DFT results

## InGaSSe (R3m), sheet, 2 layers
rev-vdW-DF2 results
remark: doubtful
valence band maximum below the vacuum level: 6.08 eV

## hexagonal NbSe2 (P6_3/mmc), nanosheet, 2 layers thick
PBE+D3(BJ) results
DOS near E_F (about ±0.2 eV): 0.888 states/eV per atom

## rhombohedral CdZn4Te5 (11-20) surface (R3m), t_film = 4.3 Å
DFT (LDA) results
EA: 3.00 eV

## beta-Y2Si2O7 (110) surface, t_film = 16.3 Å
vdW-DF-cx results
EA: 1.88 eV

## demicheleite-(Cl) (BiSCl) (Pnma)
PBE+D3(BJ) results
V/N: 25.2 Å³ per atom
lab value: volume 25.33 Å³/atom (diffraction)

## monoclinic NaLaAg2Zn2 (010) surface (Cm), t_film = 9.3 Å
DFT (PBEsol) results
DOS near E_F (about ±0.2 eV): 0.673 states/eV per atom

## monoclinic InScO3 (001) surface (C2/m), t_film = 13.1 Å
DFT (PBE) results
valence band maximum below the vacuum level: 6.35 eV

## RhGe, (100)-oriented film, t ≈ 9 Å, outermost Ge atoms replaced with As
WC results
work function: 4.81 eV

## tetragonal SnGeO4 (110) surface (I4_1md), t_film = 9.4 Å
DFT (LDA) results
valence band maximum below the vacuum level: 8.25 eV

## orthorhombic SiGe (Pnma)
MACE-MPA-0 (machine-learned potential) results
V/N: 21.9 Å³ per atom

## cubic Al4AsP3 (P-43m)
DFT (LDA) results
calculated E_g: 1.10 eV

## zabuyelite (Li2CO3)
DFT (PBE) results
shortest interatomic contact: 1.286 angstrom